Computed values

Compound & Space group & Case & Functional & Result & experiment \\
\hline
CsAgAu2Se2 & C2/m & - & HSE06 & lattice parameter along the a axis 10.31 Å; cell parameter along the b axis 6.562 Å; length of lattice vector c 6.200 Å; density 6.295 g/cc; mean nearest-neighbour (NN) spacing 2.680 Å; lattice parameter β (conventional cell) 94.58 degrees & - \\
Ge2H2Cl4 & P21/c & - & r2SCAN+rVV10 & lattice parameter along the a axis 7.108 Å; cell parameter along the b axis 6.555 Å; length of lattice vector c 8.161 Å; density 2.617 g/cc; mean nearest-neighbour (NN) spacing 1.835 Å; lattice parameter β (conventional cell) 105.3 degrees & - \\
Cu1 In5 Pd4 & #156 & +2% equibiaxial strain in (0001) & r²SCAN & lattice parameter along the a axis 3.293 Å; length of lattice vector c 20.18 Å; density 9.316 g/cc; mean nearest-neighbour (NN) spacing 2.705 Å; shortest In nearest-neighbour distance 2.678 Å; maximum first-shell bond length around indium 2.774 Å & - \\
Pt1 Y2 & #62 & - & r²SCAN & lattice parameter along the a axis 7.155 Å; cell parameter along the b axis 4.790 Å; length of lattice vector c 8.820 Å; density 8.194 g/cc; mean nearest-neighbour (NN) spacing 2.838 Å; shortest Y nearest-neighbour distance 2.821 Å & - \\
As1 B1 Ga1 P1 & #160 & +2.4% equibiaxial strain in (0001) & HSE06 & lattice parameter along the a axis 3.697 Å; length of lattice vector c 17.79 Å; density 4.409 g/cc; mean nearest-neighbour (NN) spacing 2.113 Å; shortest P nearest-neighbour distance 1.956 Å; maximum first-shell bond length around phosphorus 1.956 Å & - \\
Sb4 Te3 & #166 & -0.75% equibiaxial strain in (0001) & r2SCAN+D3(BJ) & lattice parameter along the a axis 4.268 Å; length of lattice vector c 84.87 Å; density 6.474 g/cc; mean nearest-neighbour (NN) spacing 2.992 Å; shortest Te nearest-neighbour distance 2.990 Å; maximum first-shell bond length around tellurium 3.163 Å & unstrained Sb4 Te3 (R-3m): a = 4.275, c = 83.564 Å (293 K, diffraction) \\
FeGaIn & Pmmm & no spin & PBEsol & lattice parameter along the a axis 2.794 Å; cell parameter along the b axis 4.016 Å; length of lattice vector c 4.455 Å; density 7.984 g/cc; mean nearest-neighbour (NN) spacing 2.507 Å & - \\
Sr2NbN3 & C2/c & - & r²SCAN & lattice parameter along the a axis 6.021 Å; cell parameter along the b axis 11.25 Å; length of lattice vector c 12.57 Å; density 4.840 g/cc; mean nearest-neighbour (NN) spacing 2.149 Å; lattice parameter β (conventional cell) 92.50 degrees & a = 5.986, b = 11.227, c = 12.546 Å (cell quoted from ICSD 51028, on the paper's own axes) \\
Cd1 F3 Na1 & #161 & -2% strain applied along the [11-20] axis & HSE06 & lattice parameter along the a axis 5.772 Å; length of lattice vector c 15.35 Å; density 4.390 g/cc; mean nearest-neighbour (NN) spacing 2.222 Å; shortest Na nearest-neighbour distance 2.257 Å; maximum first-shell bond length around sodium 2.401 Å & - \\
Mn2Fe3Co2Pt & C2/m & +3.6% uniaxial strain along [001] & PBEsol & lattice parameter along the a axis 8.242 Å; cell parameter along the b axis 5.671 Å; length of lattice vector c 5.976 Å; density 10.16 g/cc; mean nearest-neighbour (NN) spacing 2.501 Å; shortest Mn nearest-neighbour distance 2.501 Å & - \\
ordered EuMg0.5Zn0.5Al3 & #21 & - & PBEsol & lattice parameter along the a axis 6.036 Å; cell parameter along the b axis 11.36 Å; length of lattice vector c 6.050 Å; density 4.449 g/cc; mean nearest-neighbour (NN) spacing 2.718 Å; shortest Zn nearest-neighbour distance 2.583 Å & - \\
Co6 Ge1 V1 & #123 & -1.5% equibiaxial strain in (001) & PBEsol & lattice parameter along the a axis 3.499 Å; length of lattice vector c 6.945 Å; density 9.318 g/cc; mean nearest-neighbour (NN) spacing 2.454 Å; shortest Co nearest-neighbour distance 2.448 Å; maximum first-shell bond length around cobalt 2.482 Å & - \\